DFT results

According to vdW-DF2, Hf_Cu in chalcopyrite CuBSe₂ in I4̄2d, #122 (on 1 of 8 sublattice sites) has a calculated width of the largest electronic gap close to E_F of 1.128 eV and a calculated occupied-unoccupied gap of 0.000 eV.
According to HISS+SOC, Sc₃Ir₂Sn(110) in P4/mmm, #123 (8.8 Å thin film) has a calculated band gap of 0.0 eV.
At the rev-vdW-DF2 level, As substituting for Si in SrRh2SiGe in Cmme (1 in 6) shows an electronic DOS in a window of about ±0.4 eV centered on the Fermi energy of 0.559 states/eV per atom.
According to r²SCAN, a (110)-oriented film of NbRhAl₂ (≈8-Å-thick layer with the outermost Al substituted by Ru, indices in the ordered crystal's lattice basis) has an electronic DOS in a window of about ±0.2 eV centered on the Fermi energy of 0.792 states/eV per atom.
At the SevenNet-l3i5+D3(BJ) (machine-learned potential) level, wurtz-stannite Cu₂CdSiS₄ shows a volume of 19 Å³ per atom. Experiment gives it a volume of 19.24 Å³/atom (diffraction).
According to r²SCAN, Pb_Sb in Ti₃Sb in I4/mmm, #139 (on 1 of 9 sublattice sites) has an energy of substitution of 1.1 eV.
According to optB88-vdW, BaCaZnP₂(100) in Cmc2₁, #36 (8.3 Å thin film) has an ionization energy of 3.7 eV.
According to PET-OMat-S (machine-learned potential), NbRu₂NiAl₂ in Amm2, #38 has an E_f of -0.5 eV/atom.
At the v2-sregTM level, CaPtSiGe₂ in I4mm, #107 shows an electronic DOS in a window of about ±0.4 eV centered on the Fermi energy of 0.311 states/eV per atom.
According to BEEF-vdW, neutral Zn_Hf in ZnHfN₂ in I4̄2d, #122 (supercell size: 32 atoms) has a calculated width of the largest electronic gap close to E_F of 1.959 eV and a calculated occupied-unoccupied gap of 0.000 eV.
At the rVV10+SOC level, ThCrS₃(001) in Pnma, #62 (5.8 Å thin film) (remark: not the ground state) shows a total magnetic moment per atom of 0.8 μB/atom.
At the LDA level, Pd5In in R32 shows an electronic DOS in a window of about ±0.4 eV centered on the Fermi energy of 1.044 states/eV per atom.
According to PBEsol+DMFT, MnFe₃CoNi in P4mm, #99 has a calculated band gap of 0.0 eV.
According to r²SCAN, Ga_Pt (next to 2 Mo, 6 Ni and 4 Pt) in MoPt₆Ni₅ in Cmmm, #65 (on 1 of 18 sublattice sites) (remark: doubtful) has an energy of substitution of -0.5 eV.
At the HSE06+D3 level, In₂Al₅GaTe₄S₄ in Cm, #8 shows a calculated band gap of 0.6 eV.
At the GGA-PBEsol level, neutral Va_Hf in a sheet of HfVS₂Se₂ (supercell size: 36 atoms) shows an E_vac − E_F of 5.6 eV.